Simulation summary

γ-magnesium hydride (Pbcn, orthorhombic), ε_biax = +1% in the (001) plane | vdW-DF-cx | atomic volume: 10.3 Å3/atom; vs experiment: unstrained MgH2 (P42/mnm): volume 10.27 Å³/atom (diffraction)
Co2WCrO8 (P2) | SevenNet-l3i5 (machine-learned potential) (remark: without LO-TO splitting) | ω_max(Γ): 840 cm-1